Task: estimate the GGA-PBEsol result for RbYO2 (R-3m).
Answer: calculated lowest direct band-gap energy E_dir 3.729 eV

Task: estimate the rVV10 result for Ta2Se (P4/nmm).
Answer: V/N 19.8 A^3/atom
Experimentally, Ta2Se (P4/nmm) has a volume of 18.67 Å³/atom (diffraction).

Q: What does r²SCAN give for TiW3 (Cmcm)?
A: The DOS near EF (about ±0.2 eV) is 0.823 states/eV per atom.

Task: estimate the GGA-PBEsol result for VPd2 (Immm) (ε_[001] = -0.8%, uniaxial).
Answer: V/N 13.8 A^3/atom
In experiments on unstrained VPd2 (Immm), the volume is 14.18 Å³/atom (diffraction).

Task: estimate the DD-r2SCANH result for MgCN2 (R-3m) (ε_[0001] = +3%, uniaxial).
Answer: calculated lowest direct band-gap energy E_dir 7.357 eV

Q: What does GW (G0W0@r2SCAN) give for MgS2 (Pa-3) ((001)-plane biaxial strain: +1%) (remark: doubtful: the step to a band edge, which was taken from another method's bands, may not hold here)?
A: The calculated Eg is 4.22 eV.

Q: What does HSE06+D3(BJ) give for ZnAl2SnO6 (P-3m1) ((0001)-plane biaxial strain: +1.6%)?
A: The calculated lowest direct band-gap energy E_dir is 0.403 eV.

Task: estimate the r²SCAN result for α-SnS (Pnma).
Answer: cell length a 11.34 Å, unit cell dimension b 3.955 Å, lattice parameter c 4.555 Å, mass density 4.901 g/cm^3, average nearest-neighbour interatomic distance 2.638 Å and shortest Sn nearest-neighbour distance 2.638 Å
When it is measured, a = 11.188, b = 3.977, c = 4.318 Å (295 K, powder XRD, on the paper's own axes) and the density is 5.08 g/cm³ (orthorhombic).

Q: What does MACE-MPA-0 (machine-learned potential) give for FeRhNi4 (Amm2)?
A: The V/N is 11.7 A^3/atom.

Task: estimate the GGA-PBEsol result for ordered Mg0.6Zn0.4S0.8Te0.2 (P1).
Answer: polycrystalline longitudinal sound velocity 5.088 km/s, S-wave velocity of the polycrystalline material 2.487 km/s and ΘD (elastic) 293.2 K

Q: What does HSE give for Cd3ZnTe4 (Pmm2)?
A: The calculated lowest direct band-gap energy E_dir is 1.603 eV.

Q: What does GGA-PBEsol give for MgHgS2 (R3m)?
A: The V/N is 24.0 A^3/atom.

Task: estimate the r²SCAN result for Hf4RhAg (P4/mmm).
Answer: V/N 19.6 A^3/atom

Q: What does GGA-PBEsol give for AlAsO4 (I41md)?
A: The S-wave velocity of the polycrystalline material is 5.195 km/s and the ΘD (elastic) is 819.1 K.

Task: estimate the r²SCAN result for YNbSe4 (C2/c) ((010)-plane biaxial strain: -1%).
Answer: V/N 24.7 A^3/atom

Task: estimate the AFQMC result for LiH (R3m).
Answer: cohesive energy of the solid 2.428 eV per atom
As measured, LiH (Fm-3m) has a cohesive energy of 112.1 kcal/mol (atomization energy per formula unit).

Task: estimate the LDA result for CsCl-type RuAl (ε_[001] = -2.4%, uniaxial).
Answer: DOS near EF (about ±0.2 eV) 0.759 states/eV per atom and mean Fermi speed 5.787 10⁵ m/s

Q: What does PET-OMat-S+D3(BJ) (machine-learned potential) give for Sr4Te3 (R-3m) (external pressure of 1 GPa)?
A: The V/N is 38.4 A^3/atom.

Q: What does GGA-PBEsol give for ordered Rb0.5Na0.5IO3 (Pm) (remark: doubtful)?
A: The lattice parameter c is 6.439 Å.

Q: What does GGA-PBEsol give for CsRb3TeHI (Imm2) (+3% shear, axes [100] and [010])?
A: The min. optical phonon freq. at Γ (imag. as negative) is 28.27 1/cm, the average high-frequency dielectric constant is 3.574 and the zero-frequency electronic refractive index (directional average) is 1.890.

Q: What does GGA-PBEsol give for Ta2RuNi (P4/mmm)?
A: The C13 is 216.0 GPa, the C33 is 347.3 GPa, the C44 is 108.5 GPa, the Poisson's ratio from the Hill-averaged bulk and shear moduli is 0.373, the polycrystalline longitudinal sound velocity is 4.802 km/s and the S-wave velocity of the polycrystalline material is 2.163 km/s.

Q: What does HSE give for ScHfN2 (P63/mmc)?
A: The DOS near EF (about ±0.2 eV) is 0.215 states/eV per atom.

Task: estimate the AM05 result for TiAu4 (I4/m) ((110)-plane biaxial strain: +2.4%) (remark: doubtful: the average over energy may be far from the value at the Fermi level itself, and can even change the other way).
Answer: DOS near EF (about ±0.2 eV) 0.711 states/eV per atom

Task: estimate the r²SCAN result for YNbO4 (I41/amd) (+1.5% shear strain between [100] and [001]).
Answer: min. optical phonon freq. at Γ (imag. as negative) 87.15 1/cm, average high-frequency dielectric constant 3.771 and zero-frequency electronic refractive index (directional average) 1.942